Computed values

We ran mBEEF on Zr2VS2Se4 (P3m1) and found that its density of states within about 0.2 eV of the Fermi level is 0.229 states/eV per atom, its spin polarisation near the Fermi level is 81.14 % and its largest spin moment on one atom is 1.658 μB.
When Ge (P4_32_12) (+1.5% biaxial strain in the (100) plane) is calculated with r2SCAN meta-GGA, the onset of strong absorption (10 per μm) is 1.341 eV, the reflectance at 589 nm is 58.62 %, the refractive index at 589 nm is 5.905, the extinction coefficient at 589 nm is 3.065, the refractive index at 193 nm is 0.917 and the extinction coefficient at 193 nm is 2.471. When unstrained Ge (amorphous) is measured, the refractive index is 4 (long-wavelength limit).
We ran HSE06 hybrid DFT on Co4Cu4Ru (I4/mmm) and found that its formation energy is 0.04 eV per atom.
When BiSbSe4 (P-1) is calculated with vdW-DF-C09, the computed smallest direct gap is 0.697 eV.
We ran HSE06 hybrid DFT on Al3Ca2MgPd4 (P-4m2) (remark: doubtful: it includes the strain energy of another functional's geometry) and found that its formation energy is -0.85 eV per atom.
We ran DFT (PBEsol) on IrSnZr (P-62m) and found that its formation energy is -0.77 eV per atom.
When Sc3Zr2Co2 (C2/m) (at 8 GPa) is calculated with MACE-MPA-0 (machine-learned potential), the volume is 17.9 Å³ per atom.
We ran DFT (PBEsol) on MnPdPt3 (Imm2) (remark: not the ground state) and found that its magnetic moment is 0.81 μB per atom.
We ran r2SCAN meta-GGA on Br6Cs2GaNa (Fm-3m) and found that its volume is 32.9 Å³ per atom.
We ran DFT (PBEsol) on CaSbAsO6 (P-31m) and found that its formation energy is -1.84 eV per atom.
We ran MACE-MPA-0 (machine-learned potential) on MgO8Pd4 (R-3m) and found that its lowest optical phonon at the zone centre (negative if imaginary) is -115.4 cm⁻¹.
We ran HSE06+D3 on TeAsI (P21/m) (+2.4% biaxial strain in the (100) plane, other dimensions held) and found that its computed smallest direct gap is 1.360 eV, its hole mass (harmonic mean over directions) is 1.129 m_e, its energy relative to the unstrained cell is 6.124 meV/atom and its mean in-plane stress, positive in tension is 1.195 GPa.
When CV2W (Cmcm) is calculated with rev-vdW-DF2, the formation energy is -0.27 eV per atom.
We ran r2SCAN meta-GGA on BaFe2O5Y (P4/mmm) (remark: not the ground state) and found that its lattice constant a is 3.928 Å, its lattice constant c is 7.434 Å, its density is 6.051 g/cm³ and its mean distance to the nearest neighbour is 2.125 Å. In experiments on it, a = 3.925, c = 7.568 Å (diffraction).
We ran HSE06 hybrid DFT on KBiHfTiO6 (F-43m) (remark: doubtful: it includes the strain energy of another functional's geometry) and found that its formation energy is -2.45 eV per atom.
We ran HSE06 hybrid DFT on LiMg2La (Fm-3m) and found that its computed band gap is 0.00 eV.